## Sb2SeTe2 (R3m, #160), two-dimensional (2D) nanosheet, 3L
PBE+D3(BJ) results
calculated band gap: 0.15 eV
lab value: bulk Sb2SeTe2 (alloy, R-3m): band gap = 0.38 eV (4.2 K, infrared transmission)

## NbC (F-43m)
SevenNet-0 (machine-learned potential) results
volume: 14.4 Å³ per atom
lab value: NbC (Fm-3m): volume = 11.16 Å³/atom (diffraction)